Formula; Space group; Case; Functional; Remark; Result; lab value
GaCuCl3Br; P1; -; PBEsol+D3(BJ); doubtful; hole mass (harmonic mean over directions) 3.145 m_e; -
C28H26Sn2; P-1; -; HSE06+D3; -; volume 11 Å³ per atom; -
Hg3Cd5S8; P3m1; biaxially strained by -0.8% in the (11-20) plane; HSE06; -; calculated band gap 1.2 eV; -
C5H5NO3S; P21/c; pressurized to 6 GPa; r2SCAN+D3(BJ); -; volume 8 Å³ per atom; C5H5NO3S (P21/c) at ambient pressure: volume = 10.26 Å³/atom (298 K, diffraction)
C20H14S2; P21/c; at 4 GPa; r2SCAN+D3(BJ); -; hole mass (harmonic mean over directions) 1.316 m_e; -
MoTi4CN2; P-6m2; -; GFN1-xTB (tight binding); -; bulk modulus 186 GPa; -
PtBiSe; Pmn21; -; BEEF-vdW; -; density of states within about 0.2 eV of the Fermi level 0.554 states/eV per atom; -
AlFeO4; P21/c; -; r2SCAN; not the ground state; mean distance from the Fe site to its 6 nearest neighbours 1.843 Å; -
Mo2VTi2; R-3m; -; PBEsol; without LO-TO splitting; top optical phonon 267 cm⁻¹; -
GaAlAg2Mg12; Cmmm; biaxially strained by +1% in the (001) plane; PBEsol; -; "longest distance from Al to its first shell of neighbours 3.243 Å; strain normal to the (001) plane -1.555 %"; -
Ba3AsClBr2; P4/mmm; on the lattice of Sr3AsClBr2; PET-OMat-S (machine-learned potential); -; "elastic constant C44 6.59 GPa; Poisson's ratio (Hill average) 0.342"; -
Ti4CoSe8; C2/m; -; PBEsol; -; mean distance from the Se site to its first shell of neighbours 2.517 Å; -
CuAg8; C2/m; -; r2SCAN; -; density of states within about 0.2 eV of the Fermi level 0.241 states/eV per atom; -
PtPdRb2O4; Amm2; -; r2SCAN; -; longest distance from O to its first shell of neighbours 1.971 Å; -
Y3GaAl3P7; R3m; on the lattice of In3GaAl3P7; r2SCAN; -; calculated band gap 1.4 eV; -
Ti2Ni4ZnAl; P-3m1; -3.6% uniaxial strain along [1-100], other dimensions held; r2SCAN; -; "mean distance to the nearest neighbour 2.381 Å; shortest distance from Zn to its first shell of neighbours 2.338 Å; longest distance from Zn to its first shell of neighbours 2.373 Å"; -